Compound; Symmetry; System; Method; Remark; Result; experimental value
Ba2PtCu; R3m; Zr substituting for Ba (site 1 of 2), 1 out of 14; vdW-DF3-opt1; doubtful: it includes the strain energy of another functional's geometry; substitution energy 1.12 eV; -
TaPd; P4/nmm; Au substituting for Pd, 1 out of 16; HSE; -; density of states within about 0.4 eV of the Fermi level 0.420 states/eV per atom; -
MgTi3O6; R-3; (11-20)-oriented surface, film 10.3 angstroms in thickness; r²SCAN; -; surface energy 1.42 J/m²; -
MgIrZn; I4mm; (110)-oriented surface, film 4.4 angstroms in thickness; r2SCAN+SOC; doubtful: it includes the strain energy of another functional's geometry; surface energy 1.42 J/m²; -
WRh8; I4/mmm; (100)-oriented surface, film 8.1 angstroms in thickness; r²SCAN; -; "mean distance to the nearest neighbour 2.588 Å; distance between the film's outermost nuclei 6.575 Å; shortest distance between two atoms 2.544 Å"; -
TaW5Mo; Fmm2; -; GGA-PBEsol; -; lowest optical phonon at the zone centre (negative if imaginary) 53.83 cm⁻¹; -
NbPtSi; Pnma; -; GGA-PBEsol; -; volume 15.0 Å³ per atom; volume 15.00 Å³/atom (diffraction)
Sc2Pd5PtSi; Cm; -; GGA-PBEsol; -; volume 16.1 Å³ per atom; -
AuCu2In4; C2/m; (100)-oriented surface, film 10.7 angstroms in thickness; r²SCAN; -; work function 4.25 eV; -
LaRh2Si2; I4/mmm; (100)-oriented surface, film 8.2 angstroms in thickness; WC; doubtful: it includes the strain energy of another functional's geometry; surface energy 1.78 J/m²; -
BaCaLa; P4/nmm; -; BEEF-vdW; doubtful: it includes the strain energy of another functional's geometry; energy of formation 0.06 eV per atom; -
TaAs (tantalum monoarsenide); I41md; Nb substituting for Ta, 1 out of 18; SevenNet-l3i5+D3(BJ) (machine-learned potential); -; substitution energy -0.30 eV; -